Calculations on IrSF [P3m1, No. 156] with r2SCAN+D3(BJ) yield a ΔH<sub>f</sub> of -1.0 eV per atom.

With PBEsol+SOC, we obtain for LaMn<sub>2</sub>Si<sub>2</sub> [I4/mmm, No. 139] an electronic density of states near the Fermi level (within about 0.2 eV) of 0.604 states/eV per atom, a maximum atom-resolved spin moment of 1.807 Bohr magnetons and a magnitude of the largest atomic orbital magnetic moment of 0.031 Bohr magnetons. As measured, it has an ordered moment of 2.4 μB (for Mn, roughly, the total moment in a canted structure, at 2 K, by neutron diffraction).

Calculations on Ni<sub>3</sub>In<sub>2</sub>Ge [P6/mmm, No. 191] with DFT (PBEsol) yield an electronic density of states near the Fermi level (within about 0.2 eV) of 0.563 states/eV per atom.

Calculations on PtNiCuAl<sub>3</sub> [P4mm, No. 99] with rev-vdW-DF2 yield a theoretical band gap E<sub>g</sub> of 0.0 eV.

Calculations on TaPt2 [I4/mmm] with DFT (LDA) yield a ΔH<sub>f</sub> of -0.7 eV per atom.

Calculations on InGaSb2 [Pmm2] with DFT (LDA) (remark: doubtful) yield a mean Fermi speed of 10.32 10⁵ m/s.

With optB88-vdW, we obtain for In<sub>4</sub>GaN<sub>2</sub>Sb<sub>3</sub> [R3m, No. 160] (remark: doubtful: it includes the strain energy of another functional's geometry) a ΔH<sub>f</sub> of 0.2 eV per atom.

Calculations on K2AlO2F [P-3m1] (on the lattice of K2RhO2F) with hybrid DFT (HSE06) (remark: without LO-TO splitting) yield a highest optical phonon frequency at Γ of 612 cm-1.

Calculations on Al<sub>2</sub>Te<sub>4</sub>Se [I4/m, No. 87] with PET-OMAD-S (machine-learned potential) yield an elastic Debye temperature θ<sub>D</sub> of 215.9 K.

Calculations on ordered Pd<sub>2</sub>Si<sub>0.75</sub>Ge<sub>0.25</sub> [I4mm, No. 107] with DFT (r2SCAN) yield an average volume per atom of 15 Å³ per atom.

Calculations on Cd3Zn5S5Se3 [P3m1] (on the lattice of Mg3Zn5S5Se3) with DFT (LDA) yield a theoretical band gap E<sub>g</sub> of 1.1 eV.

Calculations on Mg2SiGeO6 [C2/m] with SevenNet-l3i5 (machine-learned potential) yield an average volume per atom of 9 Å³ per atom.

With DFT (LDA), we obtain for ordered CdS<sub>0.2</sub>Se<sub>0.8</sub> [R3m, No. 160] an elastic Debye temperature θ<sub>D</sub> of 193.8 K.

With DFT (PBEsol), we obtain for Ti5Ta [Cmmm] a ΔH<sub>f</sub> of 0.1 eV per atom.

Calculations on L10 NiPt [P4/mmm, No. 123] with r2SCAN+SOC yield an electronic density of states near the Fermi level (within about 0.2 eV) of 1.028 states/eV per atom, a maximum atom-resolved spin moment of 0.887 Bohr magnetons and a magnitude of the largest atomic orbital magnetic moment of 0.069 Bohr magnetons. When Ni0.5Pt0.5 (alloy, Fm-3m) is measured, the ordered moment is 0.28 μB (for Ni, magnetic diffuse neutron scattering).

With DSH+SOC, we obtain for ordered PbS<sub>0.4</sub>Se<sub>0.6</sub> [I4/mmm, No. 139] ((001) in-plane biaxial strain of +3%) a theoretical band gap E<sub>g</sub> of 0.3 eV.